First-principles data

cubic MnFe2P (space group Fm-3m, no. 225) was studied in DFT-r2SCAN, where its volume equals 10.7 Å³/atom.

Within DFT-PBE, ZrW15 (space group Pm-3m) (no spin) is found to have a volume of 16.4 Å³/atom.

orthorhombic Zn2GaAsTe2 (space group Pmn21, no. 31) was studied in r²SCAN+rVV10, where its volume equals 26.1 Å³/atom.

orthorhombic MgAl2O4 (magnesium aluminum oxide) (space group Pmma, no. 51) was studied in DFT-r2SCAN, where its volume equals 9.5 Å³/atom. Experiment gives MgAl2O4 (Fd-3m) a volume of 9.42 Å³/atom (diffraction).

cubic Nb3Co3Sb4 (space group I-43d, no. 220) was studied in r²SCAN+rVV10, where its volume equals 17.1 Å³/atom.

Within DFT-r2SCAN, V2FeB6 (space group R-3m) is found to have a volume of 7.8 Å³/atom.

Within DFT-PBE, BaIBr (space group Pnma) is found to have a volume of 38.5 Å³/atom.

Within r²SCAN+rVV10, monoclinic Ag2S4O13 (space group C2, no. 5) is found to have a volume of 13.7 Å³/atom.